Task: estimate the HSE06+D3(BJ) result for GaInO<sub>3</sub> (Cmc2<sub>1</sub>, no. 36).
Answer: mean atomic volume 12.2 Å³/atom
In experiments on GaInO3 (P63/mmc), the volume is 11.42 Å³/atom (diffraction).

Task: estimate the hybrid DFT (HSE06) result for InScO3 (Imma).
Answer: density 5.671 g/cm^3, avg. NN distance r<sub>NN</sub> 2.048 angstrom, a 5.676 angstrom, b-axis lattice constant 8.124 angstrom, unit cell dimension c 5.277 angstrom and mean distance between the indium site and the 5 closest atoms 2.176 angstrom